Computed values

MnCoPd2Ni2 (P2/m) (-1.5% uniaxial strain along [010]) was studied in PBEsol+SOC, where its magnetization M equals 1.15 μ_B/atom.
Within DFT-r2SCAN, Ni₂U (Cmcm, orthorhombic) (remark: doubtful: it includes the strain energy of another functional's geometry) is found to have a ΔEf of -0.10 eV atom⁻¹. When Ni2U (P63/mmc) is measured, the formation enthalpy is -113.7 kJ/mol (295 K, solution calorimetry in liquid aluminium).